{"formula": "PbSiC2", "sg": "R3m, #160", "case": "(11-20) surface, 6.8-Å-thick slab", "xc": "DFT (PBEsol)", "mean nearest-neighbor separation [Å]": 1.837, "vertical distance between the film's topmost and bottommost nuclei [Å]": 6.694, "minimum distance between any two atoms [Å]": 1.400}
{"formula": "Au2Ag", "sg": "P-3m1, #164", "xc": "DFT (PBEsol)", "cell volume per atom [Å³ per atom]": 16.8}
{"formula": "zinc-blende InSb", "sg": "F-43m, #216", "case": "(110) surface, 11.6-Å-thick slab", "xc": "DFT (PBEsol)", "ionization potential [eV]": 4.55, "expt.": "ionisation energy = 4.77 eV (single crystal, (110) face, photoelectric threshold)"}
{"formula": "3R-MoS2", "case": "two-dimensional (2D) nanosheet, 4L", "xc": "DFT-LDA", "remark": "doubtful", "ionization potential [eV]": 5.54, "expt.": "MoS2 (2H monolayer, P63/mmc): ionisation energy = 6.02 eV (monolayer, UPS)"}
{"formula": "SnMgO2", "sg": "Aem2, #39", "xc": "rev-vdW-DF2", "CBM effective mass [m_e]": 0.40}
{"formula": "Al3As2Sb", "sg": "I-4m2", "xc": "PBEsol+D3(BJ)", "harmonic average of the effective mass of holes over crystal directions [m_e]": 0.207}
{"formula": "LaYO3", "case": "slab model of the (010) surface, thickness: approx. 8 Å, indexing: ordered cell, substitution: Lu for outermost La", "xc": "WC", "ionization potential [eV]": 4.46}
{"formula": "Ti3Se4Te2", "sg": "P-3m1, #164", "case": "As at the Te position, 1/8 substitution", "xc": "MACE-MPA-0 (machine-learned potential)", "remark": "doubtful: it includes the strain energy of another functional's geometry", "substitution energy [eV]": 0.57}
{"formula": "ZrTiO4", "sg": "C2/m, #12", "xc": "DFT (PBEsol)", "a [Å]": 10.87, "b [Å]": 3.885, "lattice parameter c [Å]": 7.769, "crystal density [g cm⁻³]": 4.408, "mean nearest-neighbor separation [Å]": 1.962, "angle β between the conventional lattice vectors a and c [degrees]": 111.1, "expt.": "ZrTiO4 (orthorhombic, Pbcn): density = 5.15 g/cm³ (theoretical density from unit cell)"}
{"formula": "zinc-blende SnC", "case": "B at the Sn position, x_B = 12.5%", "xc": "DFT (PBE)", "remark": "doubtful", "total magnetic moment per cell [μB]": 0.106, "maximum spin magnetic moment on a single atom [μB]": 0.005}
{"formula": "δ-GaSe", "sg": "P63mc, #186", "case": "two-dimensional (2D) nanosheet, 4L", "xc": "PET-OMAD-S+D3(BJ) (machine-learned potential)", "cleavage energy [J m⁻²]": 0.49}
{"formula": "insizwaite (PtBi2)", "xc": "DFT (PBE)", "a [Å]": 6.832, "crystal density [g cm⁻³]": 12.77, "mean nearest-neighbor separation [Å]": 2.823, "minimum distance between any two atoms [Å]": 2.823, "expt.": "a = 6.683 Å (α, cubic, powder, X-ray diffraction), density = 13.526 g/cm³ (pyrite, 298 K)"}